DFT results

* tetragonal Ag2GeMgS4 (I-4): HSE06 calculated electronic band gap 2.46 eV
* IrSb2 (P21/c): r2SCAN magnetic moment 0.00 μB per atom
* Fe5Ni7 (P4/mmm): r2SCAN volume 11.0 Å3/atom
* triclinic B2O6Pb3 (P-1): HSE06 volume 15.9 Å3/atom
* cobaltite (AsCoS): r2SCAN shear modulus μ 120 GPa, E 281 GPa
* orthorhombic Ir2Mn (Immm): r2SCAN formation enthalpy -0.23 eV atom⁻¹
* orthorhombic BW3 (Cmcm): the Boltzmann equation for a metal (r2SCAN, scaled by Ziman's formula, with PBEsol's spin-orbit correction) phonon-limited resistivity at 77 K from the Ziman formula (r2SCAN, including any spin-orbit correction) 9.70 μΩ-cm
* zincospiroffite (O8Te3Zn2): r2SCAN+rVV10 formation enthalpy -1.33 eV atom⁻¹; vs experiment: formation enthalpy = -1722 kJ/mol (powder, 298.15 K, acid-solution calorimetry in 5 N HCl)
* orthorhombic AuLa2Ni2 (Cmmm): r2SCAN volume 21.4 Å3/atom
* orthorhombic LiO4SnTl (Pmc2_1): Boltzmann equation in the hybrid HSE06 HSE06 BTE fraction of phonon thermal conductivity arising from intermode tunneling at 300 K 6.96 %, κ_L,max/κ_L,min (HSE06, 300 K) 2.2, smallest eigenvalue of the HSE06 κ_l tensor at 300 K 3.55 W/m·K, mean relative phonon linewidth at 300 K (HSE06) 3.3 %, mean phonon thermal conductivity at 300 K from Boltzmann transport with the HSE06 hybrid functional 4.97 W/m·K
* tetragonal S4SnZn2 (I-4), carriers: holes: a thermal average over PBEsol's bands (fitted to HSE06's, with spin-orbit coupling) valence-band conductivity effective mass based on HSE06 bands 1.028 m₀
* CaGe (Cmcm): r2SCAN formation enthalpy -0.76 eV atom⁻¹
* orthorhombic Ca3O7Sn2 (Cmc2_1): r2SCANh optical permittivity ε_opt 3.57, lowest optical phonon frequency at Γ 98 cm⁻¹, highest phonon frequency at Γ with the non-analytical term correction 732 cm⁻¹
* HfS3 (P21/m): Boltzmann equation in r2SCAN+rVV10 Wigner coherence term as a fraction of the total lattice thermal conductivity at 300 K (r2SCAN, Boltzmann transport) 0.75 %, max/min LTC anisotropy at 300 K (DFT-r2SCAN + BTE) 14.95, minimum over directions of the lattice thermal conductivity κ_l at 300 K from r2SCAN Boltzmann transport 1.63 W/m·K, mean ratio of phonon line width to phonon frequency at 300 K (DFT-BTE, r2SCAN) 1.27 %, average κ_lat (r2SCAN+vdW, 300 K) 12.4 W/m·K
* Mg4Mo2O9 (C2/c): HSE06 (remark: without LO-TO splitting) maximum zone-center phonon frequency (no LO-TO splitting) 834 cm⁻¹
* Na2ZnSi2O6 (C2/c): r2SCAN mass per unit volume 3.03 g/cm^3, energy above the convex hull of competing phases 13 meV per atom, cohesive energy E_c 5.26 eV atom⁻¹; vs experiment: Na2ZnSi2O6 (zinc chkalovite, Fdd2): density = 3.1 g/cm³
* hexagonal Ba2CrO6V (P6_3/mmc), (10-10)-oriented surface: r2SCAN+U ionisation energy 4.23 eV
* Nd2Mn3FeSi4 (P-4m2): r2SCAN shear modulus μ 78 GPa, E 185 GPa
* In3SnO6 (R-3): r2SCAN r2SCAN-calculated λ × mean-squared phonon energy 511 meV², ω_log 38.7 meV
* hexagonal CuLaMg4 (P-62m), (21-30)-oriented surface: r2SCAN γ_surf 0.95 J m⁻²
* defect chalcopyrite Ga2Te4Zn: r2SCAN mass per unit volume 5.51 g/cm^3, energy above the convex hull of competing phases -16 meV per atom, cohesive energy E_c 2.79 eV atom⁻¹; vs experiment: density = 5.67 g/cm³ (defect chalcopyrite, structure uncertain)
* monoclinic Bi2Sc3Te (C2/m): Eliashberg theory (on r2SCAN's linear response, with PBEsol's spin-orbit correction) linear specific heat coefficient γ_el (r2SCAN, incl. any SOC correction) 7.38 mJ/(mol K²), T_c (anisotropic Eliashberg, r2SCAN, any SOC correction included) 0.0 K, r2SCAN e-ph coupling parameter λ (incl. SOC correction, if any) 0.23, isotropic Eliashberg T_c (r2SCAN, SOC-corrected where applicable) 0.0 K, λ⟨ω²⟩ 76.3 meV², α²F-weighted log-average phonon energy from r2SCAN, including any correction for SOC 15.5 meV
* orthorhombic AlMn5 (Cmmm): r2SCAN (remark: the magnetic order is undecided) magnetic moment 0.33 μB per atom
* B2 RuZr (Pm-3m): r2SCAN mass per unit volume 9.22 g/cm^3, energy above the convex hull of competing phases -222 meV per atom, total density of states (TDOS) at E_F 0.24 per eV per atom
* monoclinic Co3Li4O16Sb2Sn3 (Cm), gap: HSE06, wavelength: 193, period: 100, width: 30, height: 150: Meep, on r2SCAN+U with the gap of HSE06 wire-grid PER at 193 nm 13.8 dB, pass-axis transmittance of the wire grid at 193 nm 47 %
* zinc-blende BeTe: r2SCAN temperature derivative of the energy gap near 300 K at constant lattice parameters, from r2SCAN lattice dynamics -0.298 meV/K
* monoclinic GeNa2Se3 (P2_1/c), (0 2 1)-oriented surface: r2SCAN γ_surf 0.30 J m⁻²
* tetragonal BFe5Ge2 (I4/mcm), (3 2 1)-oriented surface: r2SCAN work function φ 4.59 eV
* monoclinic As3Sr2Zn2 (C2/m), (1 1 1)-oriented surface: r2SCAN ionisation energy 3.36 eV
* monoclinic BiLa3O6 (C2/m): HSE06 calculated electronic band gap 4.06 eV
* ilmenite-type O3TiZn (R-3), gap: own, wavelength: 589, thickness: 500: r2SCAN with independent particles and r2SCANh's gap, where absorption reaches 1 per μm (remark: by direct transitions alone, 0.12 eV above the indirect gap) photon energy at which the absorption coefficient reaches 1 μm⁻¹ 4.58 eV
* vasilite (Pd16S7): r2SCAN bulk modulus B_0 144 GPa